Computed values

formula & symmetry & case & observed & theory & remark & result \\
\hline
YLuO3 & P3m1 & +1.5% biaxial strain in the (0001) plane & - & PBE & - & cell volume per atom 14 Å³ per atom \\
rhombohedral K$_{4}$CdP$_{2}$ & R$\bar{3}$m, no. 166 & - & - & SevenNet-l3i5 (machine-learned potential) & - & E$_{f}$ -0.4 eV per atom \\
tetragonal ScNbO$_{4}$ & P$\bar{4}$m2, no. 115 & - & - & PBE & doubtful & conduction-band effective mass 0.63 m_0 \\
AuGaS2 & P-3m1 & - & - & r2SCAN & - & calculated E$_{gap}$ 0.0 eV \\
tetragonal CuO$_{2}$ & P4$_{2}$/mnm, no. 136 & - & CuO2 (Fmmm): volume 18.93 Å³/atom (diffraction) & PBE & - & cell volume per atom 10 Å³ per atom \\
δ′-Ti$_{2}$N & - & - & a = 4.14, c = 8.805 Å (α, tetragonal); Ti2N (P42/mnm): density 4.91 g/cm³ (X-ray density) & PBE & - & unit-cell parameter a 4.148 Å; c lattice constant 8.874 Å; mass per unit volume 4.773 g/cm^3; mean nearest-neighbor separation 2.052 Å; distance from titanium to the closest atom in its first coordination shell 2.052 Å; longest Ti bond length in the first coordination shell 2.081 Å \\
Sc5AlN6 & C2/m & +0.75% uniaxial strain along [100] & - & PBEsol & doubtful: the gap is so narrow that the bands may be crossed or inverted & calculated E$_{gap}$ 0.1 eV \\
GeBiSbS4 & - & sheet & - & HSE06 & - & calculated min. direct gap 1.714 eV \\
CaC2 & I4/mmm & - & formation enthalpy -59.8 kJ/mol (C11, 298 K) & LDA & - & E$_{f}$ 0.1 eV per atom \\
monoclinic InGaN$_{2}$ & Cm, no. 8 & -0.5% uniaxial strain along [010] & - & PBEsol & - & unit-cell parameter a 22.66 Å; b-axis length 3.332 Å; c lattice constant 5.843 Å; mass per unit volume 6.621 g/cm^3; mean nearest-neighbor separation 2.001 Å; distance from nitrogen to the closest atom in its first coordination shell 1.917 Å \\
D023-ZrGa$_{3}$ & - & - & - & r2SCAN & - & density of states within about 0.2 eV of the Fermi energy 0.218 states/eV per atom; melting point 1477 K \\
ScSbTe$_{2}$Se & - & 2D sheet & - & r2SCAN & doubtful & VBM depth below vacuum 6.0 eV \\
rhombohedral Li$_{2}$TaNbO$_{6}$ & R3, no. 146 & -3% uniaxial strain along [0001] & - & optB88-vdW & - & cell volume per atom 11 Å³ per atom \\
La2PbHfO6 & R-3 & at 3 GPa & - & PET-OMat-S (machine-learned potential) & - & cell volume per atom 16 Å³ per atom \\
PtPdCd2 & C2/m & - & - & PET-OMAD-S (machine-learned potential) & - & softest optical mode frequency at q = 0 (negative if unstable) 89.03 cm^-1 \\
hexagonal NbTiN$_{2}$ & P$\bar{6}$, no. 174 & - & - & PBEsol & - & density of states within about 0.4 eV of the Fermi energy 0.417 states/eV per atom \\
TiZr2Ta5Si4 & Cmm2 & -1% uniaxial strain along [010] & - & r2SCAN & - & density of states within about 0.4 eV of the Fermi energy 0.551 states/eV per atom; energy relative to the unstrained structure 1.462 meV/atom; σ (uniaxial, tension positive) -2.996 GPa \\
trigonal ZrTiMo$_{4}$N$_{6}$ & P$\bar{3}$m1, no. 164 & - & - & PBEsol & - & unit-cell parameter a 2.864 Å; c lattice constant 17.01 Å; mass per unit volume 8.344 g/cm^3; mean nearest-neighbor separation 2.156 Å; distance from titanium to the closest atom in its first coordination shell 2.124 Å; longest Ti bond length in the first coordination shell 2.124 Å \\
orthorhombic ZnTiO$_{3}$ & Imma, no. 74 & - & - & LDA & - & m$_{h}$* (harmonic average over directions) 1.177 m_0 \\
orthorhombic CsAg$_{2}$Cl$_{3}$ & Cmcm, no. 63 & - & - & PBEsol & - & conduction-band effective mass 0.43 m_0 \\
β-Sn$_{3}$N$_{4}$ & - & - & - & r2SCAN & - & cell volume per atom 17 Å³ per atom \\
orthorhombic CdZnSSe & Pmm2, no. 25 & - & - & LDA (VWN) & - & m$_{h}$* (harmonic average over directions) 0.210 m_0 \\
Ba3HfTi2O9 & P4mm & - & - & RPBE & doubtful & m$_{h}$* (harmonic average over directions) 1.196 m_0 \\
Sb4S3SeTe2 & - & sheet & - & LDA & doubtful & VBM depth below vacuum 5.4 eV \\
orthorhombic ScVSiGe & Pmc2$_{1}$, no. 26 & - & - & r2SCAN & doubtful: it includes the strain energy of another functional's geometry & E$_{f}$ -0.5 eV per atom \\
rhombohedral Rb$_{2}$Cs$_{2}$PCl & R$\bar{3}$m, no. 166 & - & - & PET-OMat-S (machine-learned potential) & - & polycrystalline shear modulus in the Voigt-Reuss-Hill approximation 4.78 GPa; modulus of elasticity (Hill average) 12.24 GPa; elastic stiffness constant C$_{11}$ 18.04 GPa; elastic stiffness constant C$_{12}$ 7.59 GPa; elastic stiffness constant C$_{13}$ 5.95 GPa; elastic stiffness constant C$_{33}$ 11.53 GPa \\
tetragonal SrCuNiAs$_{2}$ & I$\bar{4}$m2, no. 119 & +0.75% biaxial strain in the (110) plane & - & PBEsol & - & ε$_{⊥}$ (normal to the (110) plane) -0.703 % \\
monoclinic Mg$_{2}$GeSnN$_{4}$ & Pc, no. 7 & - & - & PBE & - & distance from nitrogen to the closest atom in its first coordination shell 1.882 Å; longest N bond length in the first coordination shell 2.172 Å \\
cubic SrRuO3 & Pm-3m & at 6 GPa & SrRuO3 (Pnma) at ambient pressure: ordered moment 1.4 μB (for Ru, neutron powder diffraction) & PW91 & not the ground state & density of states within about 0.2 eV of the Fermi energy 0.493 states/eV per atom; spin polarization ratio near the Fermi energy 1.85 %; largest on-site spin moment 1.124 μ_B \\
orthorhombic SnGeSi$_{2}$O$_{8}$ & Pmmm, no. 47 & +2% biaxial strain in the (001) plane & - & PBEsol & - & longest Si bond length in the first coordination shell 1.927 Å; ε$_{⊥}$ (normal to the (001) plane) -0.580 % \\
monoclinic SnSiO$_{4}$ & P2, no. 3 & - & - & HSE06@PBE & - & calculated min. direct gap 3.998 eV \\
monoclinic C$_{11}$Si & Cm, no. 8 & - & - & PBE & - & mean distance between the carbon site and the 4 closest atoms 1.606 Å \\